First-principles data

With PET-MAD-S 1.6 (machine-learned potential), we obtain for a sheet of Sc2Te3 (remark: without LO-TO splitting) a top zone-centre optical mode of 251 1/cm. With SCAN, we obtain for KBiHf2O6 (Pmm2, orthorhombic) (-3% uniaxial strain along [010]) an effective mass of electrons of 0.57 m_0. Calculations on TiSiO4 (F-43m, cubic) with GGA-PBE yield an arithmetic mean of the Voigt and Reuss shear moduli of 26.16 GPa, a Young's modulus (Voigt–Reuss–Hill average) of 72.80 GPa, a C11 of 134.8 GPa, a C12 of 100.4 GPa and a C44 of 34.64 GPa. With MACE-MPA-0 (machine-learned potential), we obtain for MnGeSeTe (R3m, rhombohedral) (remark: not the ground state) a lowest q = 0 optical phonon frequency ν_opt (minus sign if imaginary) of 59.59 1/cm. With GGA-PBEsol, we obtain for ordered Hf1.5Ti1.5N2O3 (Cm, monoclinic) (-1.2% biaxial strain in the (001) plane) a direction-averaged hole mass m_h (harmonic mean) of 1.504 m_0, an energy difference ΔE with respect to the unstrained lattice of 4.971 meV per atom and a mean in-plane stress σ_∥ (positive = tensile) of -5.147 GPa. Calculations on ordered In0.125Al0.875 (P4/mmm, tetragonal) with GGA-PBEsol yield a mass per unit volume of 3.627 g/cm³, a mean distance to the closest neighbouring atom of 2.855 Å, a lattice parameter along the a axis of 5.888 Å, a lattice constant c of 4.010 Å and an average nearest-neighbor distance at the 12-coordinate In site of 2.950 Å. Calculations on NiPdSi (F-43m, cubic) with SCAN yield a calculated E_g of 0.00 eV. Calculations on BaPbHf2O6 (P4/mmm, tetragonal) (+0.8% biaxial strain in the (001) plane) with GGA-PBEsol yield a lattice parameter along the a axis of 4.165 Å, a lattice constant c of 8.226 Å, a mass per unit volume of 9.281 g/cm³, a mean distance to the closest neighbouring atom of 2.237 Å, a smallest first-neighbour distance of oxygen of 2.034 Å and a longest O bond length in the first coordination shell of 2.082 Å. With PET-MAD-S 1.6 (machine-learned potential), we obtain for GaAl2As3 (I-4m2) (+1% uniaxial strain along [001]) (remark: without LO-TO splitting) a top zone-centre optical mode of 388 1/cm. With optB88-vdW, we obtain for wurtzite GaN (P63mc) (+2.4% uniaxial strain along [1-100]) (remark: without LO-TO splitting) a top zone-centre optical mode of 647 1/cm. Measurements on unstrained GaN (P63mc) find a highest zone-centre phonon of 692 cm⁻¹ (300 K, inelastic x-ray scattering). With GGA-PBEsol, we obtain for NaCl-type NaBr a mass per unit volume of 3.283 g/cm³, a mean distance to the closest neighbouring atom of 2.963 Å, a lattice parameter along the a axis of 5.927 Å and an average nearest-neighbor distance at the 6-coordinate Na site of 2.963 Å. As measured, it has a density of 3.205 g/cm³ and a = 5.97 Å (298 K). With BLYP, we obtain for NbVSiGe (Pmm2, orthorhombic) (at 10 GPa) a near-Fermi-level density of states (DOS, window half-width ≈ 0.2 eV) of 0.461 states/eV per atom. With r2SCAN meta-GGA, we obtain for GaAl2B2N5 (R3m, rhombohedral) (R3m order with 0% unlike pairs) a cell volume per atom of 8.8 A^3/atom. Calculations on monoclinic LaBO3 with mBJ yield a calculated min. direct gap of 4.332 eV. Calculations on ilmenite-type MnSnO3 (R-3) (at 12 GPa) with PBE0 yield a largest local spin magnetic moment μ_spin of 4.550 μ_B. With r2SCAN meta-GGA, we obtain for rocksalt PbTe (Fm-3m, cubic) a cell volume per atom of 34.7 A^3/atom. In the lab, it shows a volume of 33.60 Å³/atom (diffraction). With PET-OMAD-S (machine-learned potential), we obtain for fluorite-type PtAl2 (Fm-3m, cubic) (+2% biaxial strain in the (001) plane, other dimensions held) a lowest q = 0 optical phonon frequency ν_opt (minus sign if imaginary) of 217.3 1/cm. Calculations on a sheet of SnSSe with r2SCAN+rVV10 (remark: doubtful: it includes the strain energy of another functional's geometry) yield a formation enthalpy of -0.42 eV per atom. With PBE+D3(BJ), we obtain for ordered Hf0.5Zr0.5SnS4 (Pm, monoclinic) (+1% biaxial strain in the (001) plane) a calculated min. direct gap of 1.145 eV. With SevenNet-0 (machine-learned potential), we obtain for BaZrO2 (R3m, rhombohedral) a B_0 of 85 GPa. With MACE-MPA-0 (machine-learned potential), we obtain for ordered Hg0.25Zn0.75Te (Cm, monoclinic) a lowest q = 0 optical phonon frequency ν_opt (minus sign if imaginary) of 29.31 1/cm. Calculations on TaSbO5 (Pm, monoclinic) (at 6 GPa) with GGA-PBEsol yield a calculated E_g of 1.88 eV. With GGA-PBE, we obtain for hcp Co (+1.6% biaxial strain in the (0001) plane) a cell volume per atom of 11.1 A^3/atom. When unstrained Co (P63/mmc) is measured, the volume is 11.07 Å³/atom (diffraction). Calculations on ordered In0.25Ga0.75N (Pm, monoclinic) with DFT-LDA yield an effective mass of electrons of 0.10 m_0.